DFT results

LiNbO3 (space group P4mm); r2SCAN+rVV10; average volume per atom: 13 Å^3/atom; vs measured: LiNbO3 (R3c): volume = 10.62 Å³/atom (300 K, diffraction)
Au2AgSn (space group P-6m2); SevenNet-l3i5 (machine-learned potential) (remark: without LO-TO splitting); top zone-centre optical mode: 150 cm⁻¹